PBE+D3 gives SnCN2H5Br3 in Amm2 an E_form of -0.56 eV atom⁻¹.
PET-OMat-S (machine-learned potential) predicts that W2Ni in Fm-3m (remark: without LO-TO splitting) has a highest optical phonon frequency at Γ of 199 cm^-1.
DFT (LDA) predicts that Li2RhIn in F-43m (in the unit cell of Li2AgIn) has a density of states N(E) averaged over approximately E_F ± 0.2 eV of 0.399 states/eV per atom and an average Fermi velocity of 6.851 10⁵ m/s.
PET-OMAD-S (machine-learned potential) predicts that cubic perovskite strontium titanium oxide (under 20 GPa) has a cell volume per atom of 10.7 Å³ per atom. Experiment gives SrTiO3 (Pm-3m) at ambient pressure a volume of 11.91 Å³/atom (diffraction).
RPBE gives β-tridymite silicon dioxide in P63/mmc (ε_[0001] = +1.6%, uniaxial) a lowest zone-centre optic mode frequency (negative when imaginary) of -114.2 cm^-1.
WC gives GaInO3 in R3c a cell volume per atom of 11.2 Å³ per atom. Measurements on GaInO3 (P63/mmc) find a volume of 11.42 Å³/atom (diffraction).
DFT-PBE gives Ge2Ga2S5 in P-3m1 a density of states N(E) averaged over approximately E_F ± 0.2 eV of 0.081 states/eV per atom.
DFT-PBEsol predicts that CoCuSi2 in Pmc21 (+2.25% biaxial strain in the (001) plane) has a density of states N(E) averaged over approximately E_F ± 0.2 eV of 0.328 states/eV per atom and a mean in-plane stress σ_∥ (positive = tensile) of 4.252 GPa.
rev-vdW-DF2 predicts that Ti2SeTe3 in P3m1 has a crystallographic density D_x of 5.928 g/cm^3, a mean nearest-neighbour distance of 2.717 Å, a unit-cell parameter a of 3.668 Å, a cell parameter along the c axis of 13.40 Å and a mean bond length between the Ti site and its 6 nearest neighbours of 2.738 Å.
DFT-PBEsol gives zirconium titanate (ZrTiO4) in I-4m2 (ε_[110] = +0.5%, uniaxial) (remark: without LO-TO splitting) a highest optical phonon frequency at Γ of 658 cm^-1. Measurements on unstrained ZrTiO4 (alloy, Pbcn) find a highest zone-centre phonon of 799 cm⁻¹ (Raman spectroscopy).
DFT (LDA) gives SnSi2CGe2 in P3m1 (biaxially strained by -1% in the (0001) plane) an E(ε) − E(0) of 2.762 meV/atom and a mean in-plane stress σ_∥ (positive = tensile) of -2.417 GPa.
rev-vdW-DF2 predicts that MgZnO2 in C2/m has a computed band gap E_g of 1.95 eV. Measurements on MgZnO2 (alloy, P63mc) find a band gap of 4.5 eV (film).